r2SCAN meta-GGA gives ZnSiN2 (P21/c) (at 5 GPa) an average volume per atom of 10.5 A^3/atom.

GW (G0W0 from PBE) predicts that InGaN2 (P3m1) (+0.75% biaxial strain in the (0001) plane) has a calculated energy gap of 1.09 eV. In experiments on In0.5Ga0.5N (alloy, wurtzite, P63mc), the band gap is 1.75 eV (film, 295 K, optical absorption).

PBE+D3(BJ) predicts that In2SeS (P-6m2, no. 187) has an average volume per atom of 27.7 A^3/atom.

MS2 predicts that rock-salt TaC has a DOS near EF (about ±0.2 eV) of 0.308 states/eV per atom and a mean carrier speed at the Fermi energy of 9.802 10⁵ m/s.

rVV10 predicts that Ge2V2Te5 (P-3m1, no. 164) (-1.5% biaxial strain in the (0001) plane, other dimensions held) has an average nearest-neighbor distance ⟨dNN⟩ of 2.847 Å, a d_min(Ge–first shell) of 2.961 Å and a maximum distance from Ge to its first-shell neighbors of 2.997 Å.

PW91 gives Ag3Cu3In2 (Pm, no. 6) a calculated energy gap of 0.00 eV.

DFT-LDA gives CuCo7 (P4/mmm, no. 123) a DOS near EF (about ±0.2 eV) of 1.173 states/eV per atom, a DOS spin polarization near EF of -71.13 % and a max. atomic spin moment ms of 1.649 Bohr magnetons.

DFT (PBEsol) gives RhAl (P6_3/mmc, no. 194) a density of 7.826 g/cc, an average nearest-neighbor distance ⟨dNN⟩ of 2.559 Å, a lattice constant a of 2.848 Å, a lattice constant c of 7.844 Å and a mean bond length between the Rh site and its 12 nearest neighbours of 2.704 Å. Measurements on RhAl (Pm-3m) find a density of 8.1 g/cm³ (X-ray).

DFT-LDA gives HfTi6N7 (I4/mmm) an E_f of -2.16 eV atom⁻¹.

r2SCAN meta-GGA gives KLaZr2Se6 (P4/mmm) (at 4.5 GPa) an average volume per atom of 26.7 A^3/atom.

DFT (PBEsol) predicts that GeSn4C (Imm2) has an E_f of 0.51 eV atom⁻¹.

MACE-MPA-0 (machine-learned potential) predicts that InGaAl2O6 (Cm, no. 8) has a K0 of 141 GPa.